With PET-OMat-S+D3(BJ) (machine-learned potential), we obtain for ScInSe2Te (space group R3m, rhombohedral) an energy of formation of -0.92 eV/atom.
With rVV10, we obtain for ordered Sn0.625Ge0.375O (space group P4mm, tetragonal) (P4mm ordered phase, 50% dissimilar pairs) an energy of formation of -1.35 eV/atom.
With MACE-MPA-0 (machine-learned potential), we obtain for SnGe4S5 (space group I4/mmm) an energy of formation of -0.24 eV/atom.
Calculations on Ta3Mo4 (space group C2/m, monoclinic) with r²SCAN yield an energy of formation of -0.18 eV/atom.
Calculations on WSnSe4 (space group P3m1, trigonal) with LDA yield an energy of formation of -0.23 eV/atom.
Calculations on TiWO2 (space group P-6) with PBE yield an energy of formation of -1.37 eV/atom.
With PBEsol, we obtain for ordered Al0.6Ga0.4P (space group R3m, rhombohedral) an energy of formation of -0.51 eV/atom.
With LDA, we obtain for Zr3Si3N8 (space group Imm2, orthorhombic) (remark: doubtful: it includes the strain energy of another functional's geometry) an energy of formation of -1.30 eV/atom.
With LDA, we obtain for covellite CuS (space group P63/mmc) an energy of formation of -0.32 eV/atom. Experiment gives CuS (P63/mmc) a formation enthalpy of -53.1 kJ/mol (298 K).
With LAK, we obtain for Ca2PbZrO6 (space group Fm-3m, cubic) an energy of formation of -2.58 eV/atom.
With PBEsol, we obtain for Au3AgSn4 (space group P2/m, monoclinic) (remark: doubtful: it includes the strain energy of another functional's geometry) an energy of formation of -0.15 eV/atom.
With PET-MAD-S 1.6 (machine-learned potential), we obtain for Cd4Se3Te (space group Pmm2) an energy of formation of -0.71 eV/atom.
With PET-OMat-S (machine-learned potential), we obtain for Nb2S3Te (space group Imm2) (remark: doubtful: it includes the strain energy of another functional's geometry) an energy of formation of -0.86 eV/atom.
With r²SCAN, we obtain for BaSb2 (space group Pa-3, cubic) (remark: doubtful: it includes the strain energy of another functional's geometry) an energy of formation of -0.35 eV/atom.
Calculations on GdSm3Co14C6 (space group P6/mmm, hexagonal) with PBE+U yield an energy of formation of -0.07 eV/atom.
Calculations on gamma-CsPbI3 (space group Pnma) with LDA (remark: doubtful: it includes the strain energy of another functional's geometry) yield an energy of formation of -1.30 eV/atom. Experimentally, it has a formation enthalpy of -538.9 kJ/mol, or -1.117 eV/atom (solution calorimetry in DMSO).
Calculations on SnZnO2 (space group P3m1, trigonal) with PBEsol yield an energy of formation of -1.17 eV/atom.
With PBE, we obtain for GaB4P5 (space group Cm, monoclinic) (remark: doubtful: it includes the strain energy of another functional's geometry) an energy of formation of -0.28 eV/atom.
With optB88-vdW, we obtain for TaMo3As4 (space group P-6m2, hexagonal) an energy of formation of -0.20 eV/atom.
Calculations on BaSrHfPbO6 (space group F-43m, cubic) with PBE (remark: doubtful: it includes the strain energy of another functional's geometry) yield an energy of formation of -2.46 eV/atom.
Calculations on AuAg (space group R-3m, rhombohedral) with PBE+SOC (remark: doubtful: it includes the strain energy of another functional's geometry) yield an energy of formation of -0.04 eV/atom. Experimentally, Ag0.5Au0.5 (alloy, Fm-3m) has a formation enthalpy of -0.95 kcal/mol, or -0.0412 eV/atom (solid solution).
Calculations on LiCuO (space group Cmcm) with PBEsol yield an energy of formation of -1.11 eV/atom. In experiments on LiCuO (I4/mmm), the formation enthalpy is -391.1 kJ/mol, or -1.351 eV/atom (powder, 298 K, HCl solution calorimetry at room temperature).
With PBE, we obtain for Li2TaNbO6 (space group C2/c, monoclinic) an energy of formation of -2.63 eV/atom.
With PET-MAD-S 1.6+D3(BJ) (machine-learned potential), we obtain for wurtzite ZnSe (space group P63mc) an energy of formation of -0.85 eV/atom. Experiment gives ZnSe (cubic, F-43m) a formation enthalpy of -168 kJ/mol, or -0.871 eV/atom.